| crystal | space group | case | functional | remark | result | lab value |
|---|---|---|---|---|---|---|
| TaMoSe4 | Pmma | sheet, 3 layers | r2SCAN+rVV10+SOC | - | calculated E_gap 0.0 eV | - |
| Ga₃N₂P(1 0 0) | C2 | thickness t = 5.1 Å | HSE06 hybrid DFT | - | calculated smallest direct gap 2.354 eV | - |
| double perovskite TaAlSr₂O₆ | - | point defect Ga_Ta, site fraction 1/4 | r2SCAN meta-GGA | doubtful | total magnetization of the cell 2 Bohr magnetons | - |
| TiCaF₆ | R3̄m | - | HSE06 hybrid DFT | - | cell volume per atom 12 Å3/atom | - |
| InHf₄C₂Sb | P6̄m2 | - | r2SCAN meta-GGA | - | density of states N(E) averaged over approximately E_F ± 0.2 eV 0.329 states/eV per atom | - |
| Zn₂Sc₂O₅ | P3̄m1 | - | HISS | - | calculated E_gap 5.3 eV | - |
| FrRbO4 | C2/m | - | r2SCAN meta-GGA | - | E_form -0.8 eV/atom | - |
| Pd₂Sc₅As | Fmmm | neutral point defect As_Pd, 32-atom simulation cell | r2SCAN meta-GGA | - | density of states N(E) averaged over approximately E_F ± 0.4 eV 0.864 states/eV per atom | - |
| Cu₄PdYb | F4̄3m | point defect Ni_Cu, site fraction 1/16 | r2SCAN meta-GGA | doubtful | density of states N(E) averaged over approximately E_F ± 0.4 eV 2.354 states/eV per atom | - |
| Lu₄B₃C₄ | P2/m | neutral point defect V_Lu (11-fold site), 44-atom supercell, elemental reference states | GGA-PBEsol | - | formation enthalpy 6.4 eV | - |
| Sn₃O₄ | P2₁/c | point defect Fe_Sn (3-fold site), site fraction 1/12 | HISS | - | calculated largest energy gap near the Fermi level 2.481 eV; calculated energy gap between occupied and unoccupied states 2.481 eV; total magnetization of the cell 4 Bohr magnetons; largest on-site spin moment 3.378 Bohr magnetons | Sn3O4 (P21/c): band gap = 2.61 eV (nanostructure, diffuse reflectance) |
| CuPt₇ | Fm3̄m | point defect Hf_Cu, site fraction 1/4 | r2SCAN meta-GGA | - | unit-cell parameter a 7.841 Å; average distance from the dopant site to its 12 nearest neighbors 2.796 Å; ΔV/V (per-atom volumes) 1.389 % | - |
| 1T-TaS₂ | - | point defect Pb_Ta, doped with 25% lead | PBEsol+SOC | - | density of states N(E) averaged over approximately E_F ± 0.4 eV 0.308 states/eV per atom | - |
| Zr2AsN | P4/mmm | (110) surface, 7.6 Å film | r2SCAN meta-GGA | - | surface energy σ 0.0 J m⁻² | - |
| Ge3Sb2Se2Te4 | Cm | neutral Se-on-Sb antisite (site 2 of 2), 33-atom cell | HSE06 hybrid DFT | - | calculated energy gap between occupied and unoccupied states 0.000 eV | - |
| In₇AuSr₂ | P4mm | neutral point defect Bᵢ, 30-atom supercell, elemental reference states | BEEF-vdW | doubtful: it includes the strain energy of another functional's geometry | formation enthalpy 2.8 eV | - |